[MACE-MPA-0 (machine-learned potential)] SnGe2SiO8 (P-1): cell volume per atom = 9.9 Å^3/atom
[PBE+D3(BJ)] Br2NbSe2 (No. 2): cell volume per atom = 25.3 Å^3/atom [lab value: volume 26.08 Å³/atom (293 K, diffraction)]
[DFT (PBE)] scandium gallium oxide ScGa3O6 (No. 146): cell volume per atom = 10.6 Å^3/atom
[DFT (PBEsol)] Fe2CoNi (P4/mmm): cell volume per atom = 11.0 Å^3/atom
[rVV10] SnGeSSe (Pm): cell volume per atom = 25.7 Å^3/atom
[WC] GeO4Ti (No. 186): cell volume per atom = 23.0 Å^3/atom
[DFT (PBEsol)] HfZr2W3N6 (P3): cell volume per atom = 11.4 Å^3/atom
[PET-OMat-S (machine-learned potential)] Mo3TlTe3 (P63/m): cell volume per atom = 27.0 Å^3/atom [lab value: volume 25.20 Å³/atom (diffraction)]